Cu2AgSi3P3S3 (P31m)
functional: r²SCAN
magnetic moment per atom: 0.00 μB/atom

CrGeO3 (P-31m)
functional: r²SCAN
rigidity modulus: 59 GPa
Young's modulus E: 155 GPa

MgP4Te (P21)
functional: r²SCAN+rVV10 with independent particles and HSE06's gap, at long wavelengths
static birefringence Δn (IPA): 0.573
zero-frequency IPA refractive index n(0): 2.93

lithium peroxide (Li2O2) (P-6m2)
functional: HSE
computed direct band gap: 4.47 eV
expt.: Li2O2 (P63/mmc): optical gap = 3.0 eV (powder, 295 K, UV/Vis diffuse reflectance)

ScCrS3 (P6_322)
functional: r²SCAN
maximum local moment m_max: 2.60 μ_B
net magnetization: 0.00 T
lowest energy among non-FM spin configurations, referenced to FM: -105 meV per magnetic atom

Si8BC8P (P3m1)
functional: HSE06 with spin-orbit coupling where it matters, at 300 K
m*_DOS,h (HSE06): 1.07 m_0

Rb4KTlCd2Ga2Se8 (P1)
functional: HSE
magnetic moment per atom: 0.00 μB/atom

AlSbTe (Pnma)
functional: rev-vdW-DF2
formation energy: -0.26 eV atom⁻¹

BaLaThCu2AuBi4 (Cc)
functional: r²SCAN+rVV10
computed direct band gap: 0.41 eV

Fe7GaTe8 (C2)
functional: r²SCAN
incompressibility: 15 GPa

NaSbTe2(100) surface (Fd-3m)
functional: r²SCAN+rVV10
surface energy γ: 0.31 J m⁻²

YInTe4 (I4/mcm)
functional: HSE
computed direct band gap: 1.61 eV

Rb2SnTe4(31-2) surface (C2/m)
functional: r²SCAN+rVV10
surface energy γ: 0.21 J m⁻²

Li2Rh3As (R-3m)
functional: r²SCAN
formation energy: -0.31 eV atom⁻¹

Ga3N2O2F11 (P2_1/c)
functional: r²SCAN+rVV10
cell volume per atom: 12.1 A^3/atom

HgBe3Te4 (I-42m)
functional: HSEsol
static dielectric constant κ: 10.0